PBE+D3(BJ) predicts that chromium(VI) oxide (No. 40) (remark: doubtful) has a mean electron mass of 6.39 m_e.

DFT (PBEsol) predicts that indium monosulfide (No. 216) has a volume of 30.7 Å³/atom. Experiment gives InS (Pnnm) a volume of 23.29 Å³/atom (diffraction).

DFT (PBEsol) predicts that Ti2TaVSi4 (No. 47) (under uniaxial strain of +1.5% in the [010] direction) has a volume of 14.2 Å³/atom.

DFT (PBE) predicts that AlB2-type tantalum diboride (No. 191) (remark: without LO-TO splitting) has a top optical phonon of 797 cm-1.

DFT-LDA gives Zn4Se3Te (No. 156) a hole mass (harmonic mean over directions) of 0.236 m_e.

DFT (PBE) predicts that Cd2HgTe3 (C2221) has an energy relative to the I-4m2 order of 0.463 meV/atom.

PET-OMAD-S (machine-learned potential) gives Pt2Pd2GeSi3 (Pm) (-0.5% biaxial strain in the (001) plane) a volume of 15.0 Å³/atom.

GFN1-xTB (tight binding) predicts that CoNi2Si6 (No. 71) (-1.5% (001) biaxial strain) has an energy relative to the unstrained cell of 3.194 meV/atom and a mean in-plane stress, positive in tension of -2.338 GPa.